DFT results

HSE run on CaLa2Zn [P4/mmm], +1.6% biaxial strain in the (100) plane finished: volume = 35.2 Å³ per atom
vdW-DF-C09 run on monoclinic KO3Cl (remark: doubtful: it relaxed to a cell whose proportions differ from the given one's by over 8%) finished: volume = 15.8 Å³ per atom [lab value: volume = 17.05 Å³/atom (diffraction)]
GGA-PBEsol run on infinite-layer SrCuO2 [P4/mmm, no. 123], (001)-plane biaxial strain: +0.8% finished: volume = 13.2 Å³ per atom
r²SCAN run on ScRh2PtB [P4/mmm] finished: volume = 14.0 Å³ per atom
PET-OMat-S (machine-learned potential) run on Ga2Al2BSb5 [R3m, no. 160] finished: volume = 27.8 Å³ per atom
r²SCAN run on CdBeSSe [P3m1, no. 156] finished: volume = 21.1 Å³ per atom
PET-OMAD-S (machine-learned potential) run on ScTiV2P2 [I4mm, no. 107] finished: volume = 14.1 Å³ per atom
MACE-MPA-0 (machine-learned potential) run on BaZrO3 [I4/mcm] finished: volume = 15.4 Å³ per atom [lab value: BaZrO3 (Pm-3m): volume = 14.73 Å³/atom (diffraction)]
HISS run on YIn2AlN4 [Pmm2, no. 25] finished: volume = 14.3 Å³ per atom
HSE run on MgTaZn2 [Fm-3m, no. 225] finished: volume = 16.4 Å³ per atom
r2SCAN+D3(BJ) run on Ga4Al4TeSe7 [P3m1, no. 156] finished: volume = 25.4 Å³ per atom
LDA run on α-CO, under an applied pressure of 1.5 GPa finished: volume = 14.9 Å³ per atom
TM run on Rb3ClI2 [P-3m1] finished: volume = 43.6 Å³ per atom
r²SCAN run on Nb3Cu2 [I4/mmm, no. 139] finished: volume = 15.6 Å³ per atom
r2SCAN+rVV10 run on Si2Br [R-3m] finished: volume = 24.4 Å³ per atom
rVV10 run on Be4Te3S [Pm, no. 6] finished: volume = 22.1 Å³ per atom
PET-MAD-S 1.6 (machine-learned potential) run on CaCd2ZnSe4 [R3m] finished: volume = 28.8 Å³ per atom
GGA-PBEsol run on MgScZr [P3m1] finished: volume = 22.8 Å³ per atom
optB88-vdW run on SrPtSb2 [Cmmm, no. 65] finished: volume = 27.8 Å³ per atom
SCAN+rVV10 run on W2Se3Te [P-6m2, no. 187] finished: volume = 21.7 Å³ per atom
r²SCAN run on InAl4As2Sb3 [Cm, no. 8] finished: volume = 27.6 Å³ per atom
LDA run on gray As, ε_[11-20] = -1%, uniaxial finished: volume = 20.3 Å³ per atom [lab value: unstrained As (R-3m): volume = 21.53 Å³/atom (diffraction)]
r²SCAN run on Au2Ga2SeS3 [Cm, no. 8] finished: volume = 24.6 Å³ per atom
SG4 run on MgY4Zn2Al [R-3m, no. 166] finished: volume = 23.4 Å³ per atom